First-principles data

PBE+D3(BJ) predicts that Sb2Si3O9 (P63/m) has an E_f of -2.3 eV atom⁻¹. DFT-r2SCAN gives fcc Au (P = 7.5 GPa) a mean atomic volume of 17 Å³/atom. In experiments on Au (Fm-3m) at ambient pressure, the volume is 16.88 Å³/atom (293 K, diffraction). CHGNet 0.3.0 (machine-learned potential) predicts that TiSi2O6 (C222) (-2% biaxial strain in the (001) plane) has a total energy per atom referenced to zero strain of 3.592 meV per atom and an average in-plane normal stress (+ tensile, − compressive) of -1.758 GPa. MACE-MPA-0 (machine-learned potential) gives TaTi2Co6 (C222) a mean atomic volume of 13 Å³/atom. DFT-PBE gives 4H-Si a mass per unit volume of 2.284 g/cm3, a mean NN distance of 2.364 angstrom, a unit-cell edge length a of 3.859 angstrom, a lattice parameter c of 12.67 angstrom and an avg. NN distance at the Si site (4 neighbors) of 2.367 angstrom. Experimentally, it has a = 3.837, c = 12.586 Å (4-layer polytype, synchrotron X-ray diffraction). Experimentally, Si (cubic, Fd-3m) has a density of 2.33 g/cm³ (298 K). DFT-PBEsol gives ordered Si0.5Ge0.5 (R3m) (+2.4% (0001) biaxial strain) (remark: without LO-TO splitting) a top zone-centre optical mode of 434 1/cm. Experimentally, Si0.5Ge0.5 (diamond-type random alloy, Fd-3m) has a highest zone-centre phonon of 490 cm⁻¹ (film, 300 K, Raman scattering). DFT-PBEsol predicts that ordered Hf0.5Zr0.5O2 (P-4m2) (uniaxial strain ∥ [001]: -3%, transverse dimensions constant) has a total energy per atom referenced to zero strain of 11.73 meV per atom and a σ_uniaxial (tensile > 0) of -11.64 GPa. DFT-PBEsol predicts that ordered InP0.8As0.2 (R3m) has an E_f of -0.2 eV atom⁻¹. DFT-PBE predicts that rutile HfO2 (P42/mnm) (remark: doubtful: it includes the strain energy of another functional's geometry) has an E_f of -3.5 eV atom⁻¹. Experimentally, HfO2 (phase not stated) has a formation enthalpy of -1120 kJ/mol (298 K). PET-OMat-S (machine-learned potential) gives the hafnium zirconium niobium nitride Hf2Zr3NbN6 (P3m1) a mean atomic volume of 12 Å³/atom. GFN1-xTB (tight binding) gives ordered AlP0.5As0.5 (Cm) (remark: without LO-TO splitting) a top zone-centre optical mode of 400 1/cm. DFT-PBEsol predicts that Fe5Co2MnNi2 intermetallic (P4/mmm) (-3% uniaxial strain parallel to [100]) has a lattice parameter c of 13.44 angstrom, a mass per unit volume of 8.658 g/cm3, a mean NN distance of 2.416 angstrom, a minimum distance from Mn to its nearest neighbors of 2.424 angstrom, a longest center-to-vertex distance in the Mn coordination polyhedron of 2.939 angstrom and a mean transverse normal strain of 1.443 %.